First-principles data

Compound & Space group & System & measured & Method & Volume per atom [Å³ per atom] \\
\hline
phosphorus (P) & R$\bar{3}$m, #166 & at 6 GPa & P (Cmce) at ambient pressure: volume 19.03 Å³/atom (293 K, diffraction) & rVV10 & 19.9 \\
LaPt2Al2 & P4/mmm & - & - & HISS & 19.7 \\
GeSiC & P3m1, #156 & - & - & GFN1-xTB (tight binding) & 15.4 \\
RbKAuBi & P2$_{1}$/m, #11 & - & - & BEEF-vdW & 40.6 \\
NbAu$_{2}$ & I4/mmm, #139 & - & NbAu2 (P6/mmm): volume 16.89 Å³/atom (diffraction) & DFT-LDA & 16.7 \\
zirconium ditelluride (ZrTe$_{2}$) & R$\bar{3}$m, #166 & under uniaxial strain of -2.4% in the [11$\bar{2}$0] direction & - & rVV10 & 32.0 \\
ScAlSe2O6F2 & Pm & - & - & r2SCAN meta-GGA & 13.1 \\
Cd$_{2}$Zn$_{4}$S$_{2}$TeSe$_{3}$ & C2, #5 & - & - & SevenNet-l3i5+D3(BJ) (machine-learned potential) & 24.4 \\